Simulation summary

| crystal | symmetry | case | method | average volume per atom [Å³ per atom] | experiment |
|---|---|---|---|---|---|
| N6 Nb5 Ta1 | P-6m2 | (0001) plane strained biaxially by +2.4% | PBE | 11 | - |
| Al1 Ga1 O3 | R3 | (0001) plane strained biaxially by +0.75% | PET-OMat-S (machine-learned potential) | 10 | - |
| CoNb3S6 | P6322 | +3% biaxial strain in the (0001) plane | PBEsol | 17 | - |
| Ag1 Cs1 F2 | P4/mmm | - | PET-MAD-S 1.6 (machine-learned potential) | 21 | - |
| Ag1 Cl2 In1 | R-3m | - | PET-MAD-S 1.6 (machine-learned potential) | 26 | - |
| C6 Si5 Sn1 | P3m1 | +4.5% [0001] uniaxial strain | GFN1-xTB (tight binding) | 12 | - |
| C1 Cr2 N1 Nb2 | P4mm | +3% [100] uniaxial strain | PET-OMAD-S (machine-learned potential) | 11 | - |
| silicon-I | - | - | PBE | 20 | volume = 20.02 Å³/atom (298 K, diffraction) |